PBEsol gives Ru3Zn (Pmmm) (remark: without LO-TO splitting) a highest-frequency Γ mode without LO–TO splitting of 257 cm-1.
PBEsol gives NbAgO₃ (P4mm) a median photon energy of the optical transitions of 5.278 eV.
MS-PBEl gives Al₄PAs₃ (R3m) (+2% (0001) biaxial strain, out-of-plane dimension fixed) an E_strain of 10.25 meV/atom and a direction-averaged in-plane stress σip (positive for tension) of 3.495 GPa.
r2SCAN0 gives perovskite TaKO₃ ([110]–[001] shear strain: +3.6%) a calculated minimum direct band gap of 5.098 eV. When unstrained TaKO3 (Pm-3m) is measured, the smallest direct gap is 4.35 eV (single crystal, spectroscopic ellipsometry).
r2SCAN gives MoZn₃O₆ (R3) (remark: without LO-TO splitting) a highest-frequency Γ mode without LO–TO splitting of 802 cm-1.
HSE06 predicts that Al₂Cu₂PtIrZr₂ (P4̄m2) has a N(E) within ~0.2 eV of EF of 0.461 states/eV per atom.
r2SCAN gives Pt3Au (P4/mmm) an enthalpy of formation of 0.05 eV/atom.
SevenNet-0 (machine-learned potential) predicts that SnAgBa (P6̄m2) (remark: doubtful: it relaxed to a cell whose proportions differ from the given one's by over 8%) has a cell volume per atom of 33.5 A^3/atom.